[GW (G0W0 from PBE)] zinc blende gallium monoarsenide: calculated direct band gap = 0.589 eV; vs measured: band gap = 1.43 eV (sphalerite, at Γ)
[TPSS] yttrium sesquioxide in P-42₁c, No. 114, +1.6% biaxial strain in the (110) plane: effective mass of electrons = 0.51 m₀
[PBE+D3(BJ)] In5GaSe6, sheet, +1.5% biaxial strain in its plane (remark: doubtful): ionisation energy = 5.91 eV
[DFT-LDA] orthorhombic magnesium silicon nitride in Pna2₁, No. 33: enthalpy of formation = -1.52 eV per atom
[rSCAN] TiGeSi₂O₈ in Immm, No. 71, -1% biaxial strain in the (100) plane (remark: doubtful: the result may have an error that comes from the set-up or the analysis): effective mass of electrons = 1.16 m₀
[DFT (PBE)] FeMo in Pm-3m, No. 221: net magnetic moment μ = 0.96 Bohr magnetons per atom
[TASK] antifluorite dilithium telluride in Fm-3m, No. 225: mh* (harmonic average over directions) = 0.576 m₀
[SevenNet-l3i5 (machine-learned potential)] ThNi2P2 in P4/nmm: compression modulus = 172 GPa
[DFT-LDA] InAlO₃ in P6₃/mmc, No. 194, +1% biaxial strain in the (10-10) plane: calculated direct band gap = 2.725 eV
[r2SCAN meta-GGA] ordered PtSb₀.₅As₀.₅ in P-6m2, No. 187, +2% biaxial strain in the (0001) plane, other dimensions held: ⟨vF⟩ = 7.387 10⁵ m/s
[DFT (PBEsol)] chromium disulfide in Fd-3m, No. 227: enthalpy of formation = -0.56 eV per atom
[GW (G0W0 from PBE)] fluorite CdF2 in Fm-3m, +1% biaxial strain in the (111) plane: calculated band gap = 5.27 eV; vs measured: unstrained CdF2 (Fm-3m): band gap = 7.8 eV (an indirect gap, at an unstated temperature)